1. Mo6TiHf (Cmmm): r2SCAN electron-phonon coupling constant λ 0.392, electrons' mean free path at 300 K 9.228 nm
2. Sc2SiTe (R-3m), +2% biaxial strain in the (10-10) plane, other dimensions held: PET-OMat-S (machine-learned potential) lowest optical phonon at the zone centre (negative if imaginary) 115.3 cm⁻¹
3. MnGeF6 (P-1): HSE06 (remark: doubtful) hole mass (harmonic mean over directions) 2.785 m_e
4. PbBaF4 (P4/mmm): PBEsol+D3 transverse speed of sound in a polycrystal 1.959 km/s, elastic Debye temperature 249.9 K
5. Cu6LiGe (P-6m2): PBEsol volume 11.8 Å³/atom
6. InAlSc2 (Fm-3m): r2SCAN (remark: without LO-TO splitting) highest zone-center phonon frequency 252 cm-1
7. SnCd2Cs2Te4 (C2/m): PBEsol bulk modulus 21 GPa
8. Ni2ZrLaGe2 (P-3m1): r2SCAN formation energy -0.81 eV/atom
9. ScHBrI (R3m): HSE06+D3(BJ) (remark: without LO-TO splitting) highest zone-center phonon frequency 999 cm-1
10. MgMoN2 (P63/mmc), +2% uniaxial strain along [0001]: AM05 volume 9.7 Å³/atom; vs experiment: unstrained MgMoN2 (P63/mmc): volume 9.68 Å³/atom (298 K, diffraction)
11. wurtzite CdS (P63mc), -2.25% uniaxial strain along [1-100], other dimensions held: optB86b-vdW (remark: without LO-TO splitting) highest zone-center phonon frequency 300 cm-1; vs experiment: CdS (F-43m): highest zone-centre phonon 246 cm⁻¹ (film, 4.1 nm, 100 K, in situ resonant Raman)
12. InPtCu2 (I4/mmm): PBEsol formation energy -0.18 eV/atom